First-principles data

1. Cr2Se2ClI (Pmm2): PBEsol+DMFT maximum PM-phase persistent d-shell moment 3.257 μ_B, largest instantaneous d-electron local moment 3.459 μ_B
2. V$_{5}$S$_{4}$ (I4/m), uniaxial strain ∥ [001]: +1%: r²SCAN cell volume per atom 14.1 Å^3/atom; vs measured: unstrained V5S4 (I4/m): volume 14.47 Å³/atom (diffraction)
3. Ba$_{2}$RuPbS$_{6}$ (P4/mmm), pressurized to 3 GPa: PBEsol net spin moment 0.30 μB per atom
4. Hf$_{4}$Fe$_{3}$Pt (Pmmm): WC net spin moment 0.21 μB per atom
5. RbPbRhF6 (F-43m): HSE06 density ρ 6.164 g/cm3, mean distance to the closest neighbouring atom 2.170 Å, lattice parameter along the a axis 8.189 Å, avg. NN distance at the Pb site (12 neighbors) 2.896 Å
6. AgPdAu$_{2}$In (P3m1): r²SCAN N(E) within ~0.4 eV of E$_{F}$ 0.308 states/eV per atom
7. La$_{2}$Pd$_{4}$GaAl$_{3}$ (P$\bar{4}$m2), uniaxial strain ∥ [001]: -3.6%: PET-OMAD-S (machine-learned potential) cell volume per atom 19.2 Å^3/atom
8. triple perovskite barium nickel niobate: HSE06 net spin moment 0.13 μB per atom; vs measured: saturation moment per atom 0.1467 μB (polycrystal, in a saturating field, 1.4 K, high-field DC magnetization)
9. Ag$_{3}$SiTe$_{4}$ (I$\bar{4}$2m), at the lattice parameters of Cu$_{3}$SiTe$_{4}$: PBEsol N(E) within ~0.2 eV of E$_{F}$ 0.477 states/eV per atom
10. NbPdSi (Pnma): LDA N(E) within ~0.4 eV of E$_{F}$ 0.575 states/eV per atom
11. CH7Ga3O (P-1): HSE06+D3(BJ) computed direct band gap 3.746 eV
12. Ni$_{3}$AgCuIn$_{3}$ (Pmm2): PBEsol computed electronic band gap 0.00 eV
13. monoclinic BaBiO3 (C2/m), +3% uniaxial strain along [001], other dimensions held: HSE06 computed direct band gap 2.018 eV, E$_{strained}$ − E$_{unstrained}$ 9.537 meV/atom, uniaxial stress (tension positive) 6.042 GPa
14. Zn$_{2}$La (Fd$\bar{3}$m): WC (remark: doubtful: the average over energy may be far from the value at the Fermi level itself, and can even change the other way) N(E) within ~0.2 eV of E$_{F}$ 0.460 states/eV per atom
15. LiCa$_{2}$RuO$_{6}$ (I4/m): HSE06 computed electronic band gap 0.00 eV
16. YIrSi$_{3}$ (I4mm): vdW-DF3-opt1 computed electronic band gap 0.00 eV
17. brannerite-type ZnV2O6 (C2/m), +2% uniaxial strain along [001], other dimensions held: HSE06 computed electronic band gap 3.68 eV; vs measured: unstrained ZnV2O6 (C2/m): band gap 2.09 eV (powder, diffuse reflectance)
18. Ta2Se5 (C2/c): GW (G0W0@HSE06) (remark: doubtful) computed electronic band gap 0.52 eV
19. B$_{3}$P$_{2}$As (Pmm2), pressurized to 8 GPa: PBEsol (remark: without LO-TO splitting) top zone-centre optical mode 836 cm⁻¹
20. BaHfPb$_{2}$O$_{6}$ (P4mm): optPBE-vdW cell volume per atom 15.6 Å^3/atom
21. TaSn$_{2}$PtTe$_{8}$ (P3m1): rev-vdW-DF2 cell volume per atom 28.8 Å^3/atom
22. Mg$_{2}$GeSe$_{4}$ (Fd$\bar{3}$m): r²SCAN density ρ 4.510 g/cm3, mean distance to the closest neighbouring atom 2.490 Å, lattice parameter along the a axis 10.88 Å, mean first-shell distance at the Se site 2.410 Å
23. UCoGa$_{5}$ (P4/mmm), uniaxial strain ∥ [001]: +2%: PET-OMat-S (machine-learned potential) minimum optical phonon frequency ω$_{min}$ at the Γ point (imaginary modes negative) 99.29 cm⁻¹
24. Ag$_{2}$GeS$_{3}$ (Cmc2$_{1}$), uniaxial strain ∥ [010]: -2.4%: PBEsol cell volume per atom 21.5 Å^3/atom; vs measured: unstrained Ag2GeS3 (Cmc21): volume 22.06 Å³/atom (diffraction)